Calculated properties

Formula, Space group, System, Theory, Remark, Theoretical energy band gap [eV], experiment
GeHf5N8, I-4, (001)-plane biaxial strain: -1%, TPSS, -, 1.75, -
La3TaO7, Cmmm, -, HSE06@PBE, -, 5.29, "La3TaO7 (orthorhombic weberite, Cmcm): band gap = 4.6 eV"
ScNbGe4, F222, -, DFT (r2SCAN), -, 0.00, -
SiO2 (silicon(IV) oxide), Imma, (100)-plane biaxial strain: +1.6%, HSE06@PBE, -, 7.08, "unstrained SiO2 (quartz, P3121): band gap = 9.0 eV (approximate)"
BiI3, P-31m, -, hybrid DFT (HSE06), -, 2.84, BiI3 (R-3): band gap = 1.7 eV
2H-copper scandium oxide, P6_3/mmc, -, DFT (PBE), -, 2.35, CuScO2 (phase not stated): optical gap = 3.3 eV
CuGaW2O8, C2/c, -, DFT (PBE), -, 0.75, -
MnSnSe3, R3, +2% strain applied along the [0001] axis, hybrid DFT (HSE06), -, 0.00, -
MgZnO2, R-3m, -, GW (G0W0 from PBE), -, 4.53, "MgZnO2 (alloy, P63mc): band gap = 4.5 eV (film)"
wurtzite boron monophosphide, P6_3mc, -, HSE06@PBE, -, 1.67, BP (F-43m): band gap = 2.0 eV (298 K)
ScZnTlC2, P-4m2, under 10 GPa pressure, DFT (PBE), -, 0.00, -
CsRbPb2Br6, P4/mmm, -, hybrid DFT (HSE06), -, 2.44, -
Cd6S3SeTe2, P3m1, -, DFT (PBEsol), -, 0.00, -
B20 iron monosilicide, -, -, GW (G0W0 from PBE), "doubtful: the step to a band edge, which was taken from another method's bands, may not hold here", 0.22, "band gap = 0.06 eV (B20, approximate value)"
Y2SnSiO7, Cm, fixed Y2GeSiO7 cell, HSEsol, -, 5.29, -
L12 Mg3Sn, -, -, PW91, -, 0.00, -
K4PbTe3, I4/mcm, -, DFT (LDA), -, 0.84, -
H4MgZnO4, C2/m, +0.75% uniaxial strain along [010], HSE06@PBE, -, 4.98, -
rock-salt cadmium monosulfide, -, -, DFT (r2SCAN), -, 0.74, "CdS (phase not stated): band gap = 2.4 eV (direct, bulk)"
3C-carborundum, -, "+3% biaxial strain parallel to (111), zero out-of-plane strain", PBE0@PBE, -, 2.78, "unstrained SiC (β (cubic, diamond-type), F-43m): band gap = 2.2 eV"
LaScAl2O6, P-3m1, -, DFT (r2SCAN), -, 4.01, -
Ge5SiN8, F-43m, (001)-plane biaxial strain: -2%, GLLB-SC, -, 3.57, -
TaWMo2C4, P-6m2, "+3% uniaxial strain along [1-100], other dimensions held", DFT (PBEsol), -, 0.00, -
MnCoNi2, Pmm2, "-4.5% biaxial strain parallel to (001), zero out-of-plane strain", DFT (PBEsol), -, 0.00, -
2H-tungsten(IV) selenide, -, (0001)-plane biaxial strain: -1%, hybrid DFT (HSE06), "doubtful: the step to a band edge, which was taken from another method's bands, may not hold here", 1.33, unstrained WSe2 (P63/mmc): band gap = 1.23 eV
AlSb, F-43m, -, DFT (PBEsol), -, 1.14, "band gap = 1.58 eV (zincblende, 300 K)"
Na3SbAs2Br2, Fmm2, -, PBEsol+D3(BJ), -, 0.00, -
AsPS4, I-4, -, HSE03, -, 1.34, -
Cd2HgZnS4, P3m1, -, GW (G0W0 from PBE), -, 1.27, -
cubic RbCdCl3, Pm-3m, on the lattice of CsCdCl3, vdW-DF-C09, -, 1.73, -
CsLiO, P6_3/mmc, -, HSEsol, -, 2.98, -
Zr3Al3C5, P6_3/mmc, -, revTPSS, -, 0.00, "band gap = 0 eV (metallic, no gap)"